First-principles data

r²SCANh gives KTaO3 (space group Pm-3m) (on the r2SCAN structure) a calculated least direct gap of 4.05 eV. In the lab, it shows a smallest direct gap of 4.15 eV (295 K, spectroscopic ellipsometry). r²SCAN0 gives marcasite-type FeSe2 (space group Pnnm) an isotropic shear modulus of 96.4 GPa, an isotropic Young's modulus of 219 GPa, an isotropic Poisson's ratio of 0.134, an elastic constant C11 of 246 GPa, an elastic constant C12 of 25.2 GPa and an elastic constant C13 of 50.6 GPa. r²SCAN-L gives rocksalt AgCl (space group Fm-3m) a calculated least direct gap of 3.22 eV. As measured, it has a smallest direct gap of 5.15 eV (single crystal, direct transition at zone centre). optB88-vdW predicts that HoIr (space group Pm-3m) has a formation energy of -0.97 eV per atom. In the lab, it shows a formation enthalpy of -161 kJ/mol, or -0.836 eV/atom (298 K, high temperature calorimetry). HSE predicts that ZnWO4 (space group P2/c) has a lattice constant b of 5.743 Å, a lattice constant c of 4.909 Å and a cell angle β of 90.78 degrees. Experimentally, it has b = 5.716 Å (single crystal, 293 K, single-crystal X-ray diffraction, on the paper's own axes). LC-ωPBE predicts that SrCu2O2 (space group I41/amd) (on the r2SCAN structure) has a calculated least direct gap of 7.73 eV. Measurements on SrCu2O2 (I41/amd) find an optical gap of 3.3 eV (tetragonal, direct, approximate). BLYP gives FePS3 (space group C2/m) (remark: it relaxed far from the starting structure) a formation energy of -0.24 eV per atom. revPBE+D3 gives tetragonal CeC2 (space group I4/mmm) a magnetic moment of 0.00 μB per atom. vdW-DF-cx predicts that orthorhombic Ba2SiO4 has a formation energy of -3.15 eV per atom. As measured, Ba2SiO4 (Pnma) has a formation enthalpy of -544.8 kcal/mol. r²SCAN0 predicts that CaAl2Si2O7(OH)2·H2O (space group Cmcm) has a calculated band gap of 8.52 eV. HSE06+D3 gives PbHfO3 (space group Pbam) an elastic constant C33 of 273 GPa, an elastic constant C44 of 80.1 GPa and an elastic constant C66 of 91.7 GPa. optB86b-vdW predicts that Co2Al5 (space group P63/mmc) has a formation energy of -0.46 eV per atom. As measured, Co2Al5 (P63/mmc) has a formation enthalpy of -294 kJ/mol (ε). AM05 gives Ti3SiC2 MAX phase a bulk modulus of 199 GPa. Experimentally, it has a bulk modulus of 206 GPa (diamond-anvil cell XRD). r²SCAN, harmonic gives TmPO4 (space group I41/amd) (remark: without LO-TO splitting) a highest zone-center phonon of 1069 cm⁻¹. Experimentally, TmPO4 (I41/amd) has a highest zone-centre phonon of 1061 cm⁻¹ (295 K, micro-Raman). LAK predicts that Cs2CdSn3Se8 (space group P212121) has a volume of 36.5 Å³ per atom. Measurements on Cs2CdSn3Se8 (P212121) find a volume of 33.44 Å³/atom (293 K, diffraction). GGA-PBE gives rock-salt MnO (space group Fm-3m) a volume of 10.9 Å³ per atom. When it is measured, the volume is 10.98 Å³/atom (diffraction). vdW-DF2 predicts that Cs2HgCl4 (space group Pnma) has a lattice constant a of 10.170 Å, a lattice constant b of 7.688 Å and a lattice constant c of 13.640 Å. In experiments on Cs2HgCl4 (Pnma), a = 9.814, b = 7.602, c = 13.42 Å (295 K, diffraction, on the paper's own axes). revPBE+D3 gives terbium iron garnet (Tb3Fe5O12) a bulk modulus of 150 GPa. r²SCAN+D3 predicts that C15 LuFe2 (space group Fd-3m) has a spin moment of Lu of 0.46 μB and a spin moment of Fe of 2.47 μB. Experimentally, it has an ordered moment of 1.67 μB (for Fe, polarized neutron scattering). r²SCAN+D4 predicts that LiMnPO4 (space group Pnma) has a formation energy of -2.47 eV per atom. LC-ωPBE gives AgNbO3 (space group Pbcm) (on the r2SCAN structure) a calculated band gap of 8.43 eV. As measured, AgNbO3 (Pbcm) has an optical gap of 2.8 eV (roughly, at an unstated temperature, by optical absorption, on a polycrystal). BLYP gives CaB6 (space group Pm-3m) a formation energy of -0.48 eV per atom. In the lab, CaB6 (Pm-3m) shows a formation enthalpy of -28.6 kcal/mol (298 K). revTPSS predicts that TaCl4 (space group C2/m) has a volume of 35.9 Å³ per atom. As measured, it has a volume of 24.57 Å³/atom (diffraction). PBE+D3 predicts that Ag5IO6 (space group R-3c) has a formation energy of -0.16 eV per atom.